DFT results

BaSr2CaPt (P4/mmm) | HSE12s | calculated bandgap energy: 0.0 eV
Mg4PdTl (I422, #97) | revTPSS | calculated bandgap energy: 0.0 eV
AgGa3As2Se2 (P-4m2, #115) | LC-ωPBE | calculated bandgap energy: 5.7 eV
HfSeTe (P3m1, #156), at 3 gigapascals | sX-LDA | calculated bandgap energy: 0.0 eV
CrGe2 (P6_222, #180), constrained to the CrSi2 lattice | HSE | calculated bandgap energy: 1.3 eV
Pt3Pd3GeSi2 (P-62m) | HSE03+SOC | calculated bandgap energy: 0.0 eV
Pt3Au (P-6m2, #187) | HSEsol | calculated bandgap energy: 0.0 eV
TaVNi6 (Cmmm, #65) | HSE | calculated bandgap energy: 0.0 eV
Sc2TiRh3 (Cmmm, #65) | HSE03 | calculated bandgap energy: 0.0 eV
Na2Mg2Si2O7 (P-31m, #162) | evGW@r2SCAN | calculated bandgap energy: 7.9 eV
Sc3Pd2Ni (P4/mmm, #123), uniaxial [110] strain of -3%, laterally clamped | GGA-PBEsol | calculated bandgap energy: 0.0 eV
Al3AsSb2 (I-4m2), -3% uniaxial strain along [001] | r²SCAN | calculated bandgap energy: 1.2 eV
Pb2CdSnTe4 (R-3m) | PBE0 | calculated bandgap energy: 1.0 eV
Ag2GeTe2S (Cmc2_1, #36) | r²SCAN | calculated bandgap energy: 0.2 eV
HfVBr6 (P-31m, #162) | HISS | calculated bandgap energy: 3.6 eV
alpha-GeTe, uniaxially strained by +0.5% along [1-100] | HSE | calculated bandgap energy: 0.7 eV [expt.: unstrained GeTe (R3m): optical gap 0.5 eV]
ordered PbSe0.5Te0.5 (Pmm2, #25) | WC (remark: doubtful: the gap is so narrow that the bands may be crossed or inverted) | calculated bandgap energy: 0.1 eV [expt.: PbSe0.5Te0.5 (alloy, Fm-3m): band gap 0.3 eV (300 K, optical gap)]
SrMg2AsSb (P3m1, #156) | GW (G₀W₀@HSE06) | calculated bandgap energy: 1.9 eV
ordered AlSi0.25Ge0.75P (Cm, #8), +2% biaxial (001) strain at constant perpendicular cell length | HSE | calculated bandgap energy: 1.1 eV
SrTiO3 (P2_1/m, #11), uniaxial [001] strain of +3%, laterally clamped | GGA-PBEsol | calculated bandgap energy: 3.9 eV [expt.: unstrained SrTiO3 (perovskite): band gap 3.2 eV (indirect, approximate)]
Mg2CdZnTeSe3 (Pmm2) | evGW0@r2SCAN | calculated bandgap energy: 2.8 eV
Al4CN2O (I-42m, #121), at 6 gigapascals | HSE | calculated bandgap energy: 3.0 eV
V2MoRh (P4/mmm, #123) | HSE | calculated bandgap energy: 0.0 eV
CrSiTe3 (R-3, #148) | rVV10 | calculated bandgap energy: 0.5 eV [expt.: band gap 0.4 eV (layered rhombohedral R-3, single crystal, 300 K, UV-visible absorption)]
Mg2CdC3N6 (C2/m, #12) | PBE0 | calculated bandgap energy: 4.9 eV
ordered Ge0.6875Sn0.3125 (P3m1, #156) | HISS | calculated bandgap energy: 0.0 eV
TaPt2 (Immm), +2.4% shear strain between [100] and [010] | TPSS | calculated bandgap energy: 0.0 eV
CdPb3Ga4O10 (P1, #1) | CAM-B3LYP | calculated bandgap energy: 6.3 eV
Ag2HgGeS4 (I-42m) | WC | calculated bandgap energy: 0.1 eV
Hf3C2 (R-3m, #166) | HSE | calculated bandgap energy: 0.0 eV
ZnO (R3m, #160) | HSE | calculated bandgap energy: 2.5 eV [expt.: ZnO (phase not stated): band gap 3.2 eV (probably optical gap)]
MgAl2TiO6 (R3, #146), uniaxially strained by -2.4% along [0001] | GW (G₀W₀@HSE06) | calculated bandgap energy: 6.4 eV